Computed values

At the r2SCAN+rVV10 level, NbO(SeO3)F (P31) shows a V/N of 14.9 Å^3/atom.
At the r²SCAN level, Fe₄Ge₃Si (R3) shows a volumetric mass density of 7.90 g cm⁻³, a formation energy with respect to competing phases of 163 meV/atom, an atomization energy per atom of 4.33 eV per atom and a DOS(EF) of 0.34 per eV per atom.
According to r²SCAN, C14 Fe₂Ti has a bulk modulus B of 146 GPa. Experimentally, Fe2Ti (P63/mmc) has a bulk modulus of 193 GPa (powder, energy-dispersive XRD in diamond anvil cell).
According to r²SCAN, Li₂Y₂FeS₅ (lithium yttrium iron sulfide) (P2₁/m) has a volumetric mass density of 3.33 g cm⁻³, a formation energy with respect to competing phases of 17 meV/atom and an atomization energy per atom of 4.87 eV per atom.
At the HSE06 level, Sr₂MoO₄ (strontium molybdenum oxide) (I4/mmm) shows a V/N of 14.2 Å^3/atom.
At the HSE06 level, InAl₃As₄ (indium aluminum arsenide) (P4̄3m) shows a net magnetic moment μ of 0.00 μ_B/atom.
According to r²SCAN, the Fe-Co-Al compound FeCoAl₃ (P4mm) has a heat of formation of -0.32 eV per atom.
According to r²SCAN, the Nb-Pd-Sn compound Nb₂PdSn₂ (P6₃/mmc) has a volumetric mass density of 8.90 g cm⁻³, a formation energy with respect to competing phases of 275 meV/atom, an atomization energy per atom of 4.75 eV per atom and a DOS(EF) of 0.61 per eV per atom.
According to r²SCAN, Ga₂TiO₅ (gallium titanium oxide) (C2/c) has a V/N of 10.1 Å^3/atom.
At the r²SCAN level, the (111) surface of CeSiC₂ (I4̄2d) shows a surface energy σ of 1.42 J/m².
At the r²SCAN level, the (100) surface of NaSbN₂ (I4̄2d) (remark: may be polar) shows a surface energy σ of 1.21 J/m².
At the r²SCAN level, the (112̄) surface of LaMoN₃ (lanthanum molybdenum nitride) (Cm) (remark: may be polar) shows a surface energy σ of 1.22 J/m².
At the PBEsol+DMFT at 600 K with a fixed double counting, paramagnetic level, AlRuMnHf₃O (F4̄3m) (double counting: fixed, bands: pbesol, kelvin: 600) shows a theoretical paramagnetic-phase band gap from dynamical mean-field theory of 0.0 eV, a DMFT mass enhancement 1/Z of 2.18, a Sommerfeld constant per formula unit calculated within DMFT of 36.1 mJ/(mol K²), a long-lived local magnetic moment (DMFT) of 1.79 Bohr magnetons and an instantaneous on-site magnetic moment m_inst (DMFT) of 2.64 Bohr magnetons.
At the r2SCAN+rVV10 level, AlLiGe₂As₄ (I4̄) shows a bulk modulus B of 61 GPa.
At the PBEsol level, NbNiC (niobium nickel carbide) (P4/mmm) (remark: the magnetic order is undecided) shows a net magnetic moment μ of 0.00 μ_B/atom.
At the r²SCAN level, Zn3AlCrN4 (P1) shows a V/N of 11.7 Å^3/atom.
At the r²SCAN level, the Zr-Co-Rh compound Zr₂CoRh₅ (P4/mmm) shows a bulk modulus B of 212 GPa.
At the r²SCAN level, Sc₂Si (scandium silicide) (I4/mmm) shows a V/N of 20.4 Å^3/atom.
According to r²SCAN, the (111) surface of rock-salt cobalt monohydride (remark: may be polar) has a surface energy σ of 1.72 J/m².
At the r²SCAN level, the (132) surface of Ga₂ZnSb₂Te (Imm2) shows a surface energy σ of 0.48 J/m².
At the r²SCAN level, the Ti-Mn compound TiMn₂ (I4/mmm) shows a largest atom-resolved magnetic moment of 3.29 Bohr magnetons, a net magnetization of 0.00 T, an absolute spin polarisation at the Fermi level of 0.00 % and an E(lowest non-FM order) − E(FM) of -120 meV per magnetic atom.
At the r²SCAN level, Bi₂O₃ (bismuth oxide) (C2/c) shows a heat of formation of -1.24 eV per atom. When Bi2O3 (P21/c) is measured, the formation enthalpy is -573.9 kJ/mol.
According to r2SCAN+U, Be₃AlV₂O₈ (beryllium aluminum vanadium oxide) (P2₁/m) has a heat of formation of -2.82 eV per atom.
According to HSE06, CaCuO2 (P4/mmm) has a largest atom-resolved magnetic moment of 0.65 Bohr magnetons and a net magnetization of 0.00 T. When CaCuO2 (P4/mmm) is measured, the ordered moment is 0.51 μB (for Cu).